| Crystal | Symmetry | Case | Method | Result | lab value |
|---|---|---|---|---|---|
| CrSi | P4/nmm | (110) facet, 10.6 Å film | r²SCAN | surface energy γ 1.94 J m⁻² | - |
| Ra2PbTeO6 | Fm-3m | - | GGA-PBEsol | elastic modulus C$_{44}$ 33.52 GPa; Voigt-Reuss-Hill Poisson ratio ν$_{VRH}$ 0.313; polycrystalline longitudinal sound velocity 4.360 km/s; polycrystalline transverse sound velocity 2.274 km/s; elastic Debye temperature θ$_{D}$ 297.4 K | - |
| SeO2 | Pmc21 | Ga substituting for Se (site 2 of 2), 1 in 8 | rVV10 | total spin magnetic moment of the cell 1 Bohr magnetons; highest spin moment of any atom 0.763 Bohr magnetons | - |
| GeSi | Cm | (010) facet, 3.9 Å film, hydrogen-capped | r²SCAN | E$_{vac}$ − E$_{CBM}$ 2.84 eV | - |
| Br$_{6}$Cs$_{2}$Mn | Fm$\bar{3}$m | (110) facet, 11.2 Å film | HISS | E$_{vac}$ − E$_{CBM}$ 6.05 eV | - |
| CuNiP$_{2}$Sr | I$\bar{4}$m2 | Zn dopant on a Ni site, 1 in 5 | r²SCAN | unit cell dimension a 4.071 Å; c lattice constant 9.755 Å; average bond length at the dopant site (4 nearest neighbors) 2.457 Å; relative change in volume per atom 2.143 % | - |
| CoLaSr | Cmcm | (001) facet, 5.9 Å film | HSE | theoretical electronic band gap 0.00 eV | - |
| SnBiSe3 | P21/m | - | GGA-PBEsol | density of states within about 0.2 eV of the Fermi energy 0.356 states/eV per atom; Voigt–Reuss–Hill shear modulus 12.26 GPa; E$_{Hill}$ 32.53 GPa; Voigt-Reuss-Hill Poisson ratio ν$_{VRH}$ 0.327; polycrystalline longitudinal sound velocity 2.676 km/s; polycrystalline transverse sound velocity 1.358 km/s | - |
| GeLaTa | P4/nmm | (100) facet, 8.1 Å film | BEEF-vdW | density of states within about 0.2 eV of the Fermi energy 0.895 states/eV per atom | - |
| zircon-type GdO$_{4}$V | - | (100) facet, 3.6 Å film | r²SCAN | highest spin moment of any atom 6.919 Bohr magnetons | - |
| CdSSe$_{2}$Zn$_{2}$ | I$\bar{4}$m2 | - | r2SCAN+D4 | enthalpy of formation -0.85 eV per atom | - |
| Se$_{10}$Sn$_{4}$Ti | - | free-standing 2D crystal | HISS | E$_{vac}$ − E$_{CBM}$ 5.57 eV | - |
| PtS$_{3}$SeSn | Cm | neutral Sn-on-Pt antisite defect, 36-atom cell | N12 | theoretical max. energy gap near E$_{F}$ 0.677 eV; theoretical energy separation between the highest filled and lowest empty states 0.677 eV | - |
| Na2YInSe4 | P2/m | - | HSE | unit cell dimension a 7.038 Å; unit cell dimension b 4.048 Å; c lattice constant 7.391 Å; density ρ 4.710 g/cc; average distance from each atom to its closest neighbor 2.858 Å; mean separation ⟨d⟩ between indium and its 6 closest neighbors 2.793 Å | - |
| Al$_{2}$NiY | Cmmm | - | MACE-MPA-0 (machine-learned potential) | mean atomic volume 18.7 Å³ per atom | - |
| MoN | P3m1 | Zr dopant on a Mo site, 1 in 18 | r²SCAN | unit cell dimension a 2.875 Å; c lattice constant 2.845 Å; average bond length at the dopant site (6 nearest neighbors) 2.228 Å; relative change in volume per atom 1.082 % | - |
| BaRhPd2Ga4 | R-3m | (11-20) surface, 6.4 Å film | r²SCAN | work function 3.73 eV | - |
| Pd2NiAu | P4/mmm | (110) surface, 3.9 Å film | EAM (force field) | surface energy γ 1.49 J m⁻² | - |
| MnAsS4 | - | sheet | r²SCAN | work function 5.69 eV | - |
| CuP$_{2}$ | P2$_{1}$/c | neutral H interstitial, 24-atom cell | GGA-PBEsol | largest displacement magnitude among host-lattice atoms 0.325 Å | - |
| Mn2ZnO6 | P-31m | (11-20) surface, 9.6 Å film | PBEsol+DMFT | largest long-lived d-shell local moment in the paramagnetic state 2.768 Bohr magnetons; largest unscreened (instantaneous) d-shell local moment 3.018 Bohr magnetons | - |
| Cd$_{4}$Se$_{3}$Te | R3m | (11$\bar{2}$0) facet, 8.7 Å film | HSE | average distance from each atom to its closest neighbor 2.629 Å; vertical distance between the film's topmost and bottommost nuclei 7.561 Å; minimum interatomic distance 2.591 Å | - |
| CaTlI3 | P21/m | - | rVV10 | hole conductivity effective mass (directional harmonic mean) 0.710 m0 | - |
| Ge$_{2}$Pt | Pnnm | Ag dopant on a Pt site, 1 in 8 | GGA-PBEsol | density of states within about 0.4 eV of the Fermi energy 0.341 states/eV per atom | - |
| Hf$_{2}$Mg$_{3}$N$_{6}$Ta | C2/m | (100) facet, 19.9 Å film | r²SCAN | density of states within about 0.2 eV of the Fermi energy 0.159 states/eV per atom | - |
| Al$_{2}$AsP | R3m | neutral As vacancy (site 1 of 4), 48-atom cell, from the pure elements | r²SCAN | energy of formation 4.46 eV | - |
| AgPt$_{4}$Zn$_{5}$ | P4/mmm | - | GGA-PBEsol | density of states within about 0.2 eV of the Fermi energy 0.237 states/eV per atom; Voigt–Reuss–Hill shear modulus 67.88 GPa; E$_{Hill}$ 180.3 GPa; elastic modulus C$_{11}$ 300.3 GPa; elastic modulus C$_{12}$ 94.25 GPa; elastic modulus C$_{13}$ 145.8 GPa | - |
| Hf3S2SeTe3 | R3 | - | r2SCAN+D3(BJ) | enthalpy of formation -1.37 eV per atom | - |
| Mo$_{2}$SSe$_{3}$ | P$\bar{1}$ | - | r2SCAN+D3(BJ) | enthalpy of formation -0.67 eV per atom | - |
| Pt3Cu | R-3m | (10-10) surface, 3.9 Å film | GGA-PBEsol | density of states within about 0.2 eV of the Fermi energy 1.281 states/eV per atom | - |
| Al$_{2}$O$_{3}$ | P6$_{3}$/mmc | - | GGA-PBEsol | mean atomic volume 9.1 Å³ per atom | Al2O3 (R-3c): volume = 8.50 Å³/atom (diffraction) |
| Bi$_{2}$CaPd$_{4}$ | P4$_{2}$/mnm | Sr dopant on a Ca site, 1 in 4 | LDA | density of states within about 0.4 eV of the Fermi energy 0.545 states/eV per atom | - |